NiO2 [P6_3mc] by HSE06 => theoretical E_gap 2.51 eV
scheelite-type ZrGeO4 by HSE06 => theoretical E_gap 5.78 eV
Al2PbAs2S [P63mc] by HSE06 => theoretical E_gap 1.46 eV
La2Sc3Ta4N11 [C2/m], no spin by PBE => theoretical E_gap 0.00 eV
Zr2SBr2 [R-3m] by r2SCAN+D3 => theoretical E_gap 0.00 eV
PbBiSbTe4 [R3m] by HSE06 => theoretical E_gap 0.91 eV
Li5CuS3 [Imm2] by HSE06 => theoretical E_gap 3.50 eV
GdPdGa [Pnma] by PBE => theoretical E_gap 0.00 eV
Mg2TeS [Cmmm] by PBE => theoretical E_gap 2.21 eV
TaMoO4 [I4_1md] by HSE06 => theoretical E_gap 1.76 eV
NaNdO2 [I41/amd] by HSE06 (remark: 4f levels left out) => theoretical E_gap 5.01 eV
M-YTaO4 by DD-r2SCANH with spin-orbit coupling => theoretical E_gap 6.70 eV [lab value: band gap 5.0 eV (transmittance)]